Calculated properties

crystal & symmetry & system & theory & remark & result & experimental value \\
\hline
C$_{16}$H$_6$N$_4$O$_4$ & P2$_1$ & pressurized to 1.5 GPa & r2SCAN+D3(BJ) & - & atomic volume 10 Å^3/atom & C16H6N4O4 (P21) at ambient pressure: volume 10.83 Å³/atom (100 K, diffraction) \\
HfFe$_2$ & Fd$\bar{3}$m & parallel magnetic moments & HSEsol & - & magnetization M 1.3 μ_B/atom & HfFe2 (Fd-3m): net moment 1.12 μB/atom (at 4.2 K) \\
Fe$_3$PtPd$_2$Ni$_2$ & Amm2 & - & DFT-PBEsol & - & magnetization M 1.3 μ_B/atom & - \\
zinc-blende vanadium monosulfide & - & - & vdW-DF-cx & doubtful: it includes the strain energy of another functional's geometry & energy relative to the Pnma phase 468.0 meV atom⁻¹ & - \\
K$_2$CdSnBr$_6$ & R3 & - & r2SCAN+D3(BJ) & - & directionally averaged hole effective mass (harmonic mean) 0.832 m_e & - \\
CaLaGdCu6 & P63/mmc & - & hybrid DFT (HSE06) & doubtful: it includes the strain energy of another functional's geometry & ΔE vs. P$\bar{6}$m2 order -2.696 meV atom⁻¹ & - \\
Ni$_3$RhPt$_2$ & P3m1 & - & HISS & - & near-Fermi-level density of states (DOS, window half-width ≈ 0.2 eV) 0.285 states/eV per atom; electron spin polarization in an energy window around E$_F$ -26.06 %; largest atomic spin magnetic moment 1.387 Bohr magnetons & - \\
Fe$_3$Si$_4$ & C2/m & nonmagnetic calculation & BEEF-vdW & - & near-Fermi-level density of states (DOS, window half-width ≈ 0.4 eV) 0.927 states/eV per atom; E − E$_{FM}$ (reference started ferromagnetic) 46.10 meV per Fe atom & - \\
ZrAu$_3$ & Pmmn & biaxially strained by +3% in the (010) plane & DFT (r2SCAN) & - & lattice constant a 4.986 Å; cell length b 5.929 Å; c 5.063 Å; crystal density 15.14 g/cm³; nearest-neighbor distance averaged over all atoms 2.907 Å; shortest center-to-vertex distance in the Au coordination polyhedron 2.903 Å & ZrAu3 (Pmmn): a = 4.802 Å (polycrystal, X-ray Rietveld refinement, on the paper's own axes) \\
In$_5$Zn & Pmma & - & hybrid DFT (HSE06) & - & near-Fermi-level density of states (DOS, window half-width ≈ 0.4 eV) 0.381 states/eV per atom & - \\
rock-salt BaO & Fm-3m & - & DFT (LDA) & - & conduction-band effective mass 0.46 m_e & BaO (phase not stated): electron mass 0.86 m_e (500 to 700 K, polaron, Hall mobility) \\
rock-salt uranium antimonide & - & - & SevenNet-l3i5 (machine-learned potential) & - & polycrystalline shear modulus in the Voigt-Reuss-Hill approximation 24.67 GPa; VRH-averaged elastic modulus E 66.11 GPa; C$_{11}$ 195.2 GPa; C$_{12}$ 5.53 GPa; C$_{44}$ 5.17 GPa; Poisson's ratio (Voigt–Reuss–Hill average) 0.340 & - \\